How well do first-principles methods describe CCTO (CaCu3Ti4O12)?

Young's modulus. Experiment gives 256 GPa (powder, instrumented indentation). Calculations give 312 GPa with r2SCAN, 314 GPa with r2SCAN+U, 291 GPa with PBEsol and 327 GPa with HSE06.

Band gap. In the lab it is 2.0 eV (photocatalyst sample). Calculations give 0.00 eV with PBEsol, 3.23 eV with HSE06, 0.00 eV with WC, 1.90 eV with r2SCAN+U, 0.00 eV with LDA and 1.23 eV with r2SCAN.

Static dielectric constant. In the lab it is 110 (ceramic, bulk grain response, low temperature, approximate, about 90% dense, impedance spectroscopy), 83 (perovskite-derived cubic, single crystal, 300 K, far-infrared reflectivity fit), 85 (single crystal, broadband dielectric spectroscopy) and 100 (perovskite-derived cubic, single crystal, 5 K, far-infrared reflectivity fit). Calculations give 138 with r2SCAN and HSE06.

Electronic dielectric constant. Experiment gives 6.5 (perovskite-derived cubic, single crystal, infrared reflectivity fit). Calculations give 5.83 with r2SCAN and HSE06, 5.83 with HSE06 and 5.53 with r2SCAN shifted to the HSE06 gap.

Lattice constant a. Measurements give 7.39 Å (polycrystal, X-ray diffraction) and 7.37 Å (calculated from (220) peak only, X-ray powder diffraction). Calculations give 7.46 Å with PBE and 7.371 Å with PBEsol.

Highest zone-center phonon (calculated without LO-TO splitting). In the lab it is 761 cm⁻¹ (powder, Raman scattering at room temperature) and 763.6 cm⁻¹ (powder, Raman scattering). Calculations give 731 cm⁻¹ with r2SCAN.